DFT results

crystal & symmetry & system & functional & result & expt. \\
\hline
cubic Si$_7$Sn & P$\bar{4}$3m & +1.5% [110] uniaxial strain & PBEsol & energy relative to the unstrained cell 1.991 meV/atom; uniaxial stress, positive in tension 1.957 GPa & - \\
orthorhombic Fe$_4$Ni & Fmmm & (001) biaxial strain, ε = +2% & PBE & density of states within about 0.2 eV of the Fermi level 1.032 states/eV per atom; spin polarisation near the Fermi level -3.87 %; largest spin moment on one atom 2.503 μB & - \\
monoclinic MgMnS$_2$ & C2/m & under +0.75% shear between [001] and [010] & PBE & hole mass (harmonic mean over directions) 0.893 m_e; largest spin moment on one atom 4.181 μB; energy relative to the unstrained cell 10.77 meV/atom; shear stress 0.183 GPa & - \\
eta-Cu$_2$In & - & - & PBE & lattice constant a 4.481 Å; lattice constant c 5.364 Å; density 8.613 g/cm³; mean distance to the nearest neighbour 2.619 Å & a = 4.294, c = 5.233 Å (powder X-ray diffraction) \\